DFT results

When EuSe2 in P4/nmm is calculated with GGA-PBEsol, the density of states within about 0.2 eV of the Fermi level is 1.704 states/eV per atom, the spin polarisation near the Fermi level is 89.81 % and the largest spin moment on one atom is 6.326 μB.

When TaNb2Mo3 in P4/mmm is calculated with r²SCAN, the volume is 16.7 Å³ per atom.

When Ni3Au2CuSn2 in Pm (+1.2% axial strain in the [100] direction) is calculated with GGA-PBEsol, the theoretical band gap is 0.00 eV.

We ran HSE on MgZr3N4 in Pm-3m and found that its bulk modulus is 253 GPa.

We ran rev-vdW-DF2 on ordered Ti0.8Zr0.2Se2 in P-3m1 and found that its energy of formation is -1.18 eV per atom.

When RuCo3CuAl3 in P4mm is calculated with r²SCAN, the density of states within about 0.2 eV of the Fermi level is 0.522 states/eV per atom, the spin polarisation near the Fermi level is -36.12 % and the largest spin moment on one atom is 1.993 μB.

When CaLaPd2Si4 in Amm2 is calculated with r2SCAN+rVV10, the volume is 19.0 Å³ per atom.

We ran GGA-PBEsol on D019 MoCo3 and found that its volume is 11.1 Å³ per atom. Experimentally, MoCo3 (P63/mmc) has a volume of 11.69 Å³/atom (diffraction).

When CoCu5 in P2/m is calculated with optB86b-vdW, the density of states within about 0.2 eV of the Fermi level is 0.537 states/eV per atom, the spin polarisation near the Fermi level is -36.63 % and the largest spin moment on one atom is 1.270 μB.

We ran GGA-PBEsol on VRh8 in I4/mmm (pressurized to 9 GPa) and found that its theoretical band gap is 0.00 eV.

When Cs3KAg2Sb2 in Pm is calculated with GGA-PBEsol, the lowest optical phonon at the zone centre (negative if imaginary) is 36.29 cm⁻¹.

We ran MACE-MPA-0 (machine-learned potential) on IrCo2AgAl4 in C2/m (atomic ordering with C2/m symmetry) and found that its transverse speed of sound in a polycrystal is 2.648 km/s and its elastic Debye temperature is 373.8 K.

We ran optPBE-vdW on LuWO4 in I41/a (remark: doubtful: the average over energy may be far from the value at the Fermi level itself, and can even change the other way) and found that its density of states within about 0.4 eV of the Fermi level is 0.583 states/eV per atom.

We ran rev-vdW-DF2 on OF2 in P42/mnm and found that its volume is 13.1 Å³ per atom.

When LiAs3O8 in C2/m (ε_biax = -3% in the (001) plane) is calculated with r²SCAN, the volume is 11.1 Å³ per atom.

We ran GGA-PBEsol on Mo6Co7 mu phase (pressurized to 1.5 GPa) and found that its lattice constant a is 4.680 Å, its lattice constant c is 25.09 Å, its density is 10.35 g/cm³, its mean distance to the nearest neighbour is 2.442 Å, its shortest distance from Co to its first shell of neighbours is 2.336 Å and its longest distance from Co to its first shell of neighbours is 2.823 Å. In the lab, Mo6Co7 (μ (Fe7W6 type), R-3m) at ambient pressure shows a = 4.762, c = 25.615 Å (single crystal, X-ray diffraction).

We ran BEEF-vdW on Mn3Al5 in Cmmm and found that its theoretical band gap is 0.00 eV.

When Li2ThBi2 in P-3m1 is calculated with LDA (VWN), the mean electron mass is 0.38 electron masses.

When fluorite-type AmO2 is calculated with GGA-PBEsol, the largest spin moment on one atom is 5.236 μB.

When Be3Zn3S4Te2 in P3m1 is calculated with PET-OMat-S (machine-learned potential) (remark: without LO-TO splitting), the top optical phonon is 597 cm⁻¹.

When CaPb4Se5 in I4/m is calculated with r²SCAN, the energy of formation is -1.00 eV per atom.

We ran GGA-PBEsol on IrPdSi in P4/nmm and found that its energy of formation is -0.37 eV per atom.

When Bi2PS in R-3m is calculated with GGA-PBEsol, the volume is 24.2 Å³ per atom.

When Ni6In2BiSb in P-6m2 is calculated with LDA, the theoretical band gap is 0.00 eV.

When Hg4S2SeTe in I-42m is calculated with GGA-PBEsol, the theoretical band gap is 0.00 eV.

We ran HSE on AlHf2NbO8 in I-4m2 and found that its theoretical band gap is 4.16 eV.

When Fe5Pt4Mn in P4/mmm is calculated with MACE-MPA-0 (machine-learned potential), the energy of formation is -0.16 eV per atom.

We ran r2SCAN+rVV10 on C16H11BrO in P1 (remark: doubtful) and found that its mean electron mass is 5.36 electron masses.

We ran SevenNet-0 (machine-learned potential) on AuTaH6 in R-3m (remark: doubtful: it relaxed to a cell whose proportions differ from the given one's by over 8%) and found that its energy of formation is 0.30 eV per atom.

We ran r2SCAN+D3(BJ) on C16H8Br8GaS4Se8 in C2/c (+1% uniaxial strain along [001]) and found that its density of states within about 0.4 eV of the Fermi level is 0.068 states/eV per atom.

When SrP in C2/m is calculated with r²SCAN (remark: doubtful), the energy of formation is -1.04 eV per atom.

We ran CAM-B3LYP on Al3BP4 in R3m and found that its theoretical band gap is 5.15 eV.